{"compound": "EuFe4Si2", "space_group": "P4_2/mnm, #136", "method": "PBE+U", "lattice constant a [Å]": 7.243, "lattice constant c [Å]": 3.734}
{"compound": "B2 YRh", "space_group": "Pm-3m", "system": "at 8 GPa", "method": "GGA-PBE", "volume [Å³/atom]": 19, "experiment": "YRh (Pm-3m) at ambient pressure: volume = 19.77 Å³/atom (diffraction)"}
{"compound": "Ba3Hf3Al2C2", "space_group": "P-4m2, #115", "method": "r2SCAN+rVV10", "density of states within about 0.2 eV of the Fermi level [states/eV per atom]": 0.469}
{"compound": "In5GaAs6", "space_group": "P31m, #157", "method": "rev-vdW-DF2", "volume [Å³/atom]": 28}
{"compound": "pyrargyrite Ag3SbS3", "space_group": "R3c, #161", "system": "(0001)-plane biaxial strain: -2.4%", "method": "GGA-PBEsol", "volume [Å³/atom]": 21, "experiment": "unstrained Ag3SbS3 (R3c): volume = 21.91 Å³/atom (diffraction)"}
{"compound": "HfVS4", "space_group": "P-6m2", "method": "PBE+D3(BJ)", "energy of formation [eV/atom]": -1.2}
{"compound": "EuNi4P2", "space_group": "P4_2/mnm, #136", "method": "PBE+U", "energy of formation [eV/atom]": -0.6}
{"compound": "Li3TaO4", "space_group": "Pmn2_1, #31", "method": "HSEsol", "calculated smallest direct gap [eV]": 6.902, "experiment": "Li3TaO4 (alloy, Fm-3m): smallest direct gap = 4.95 eV (diffuse reflectance)"}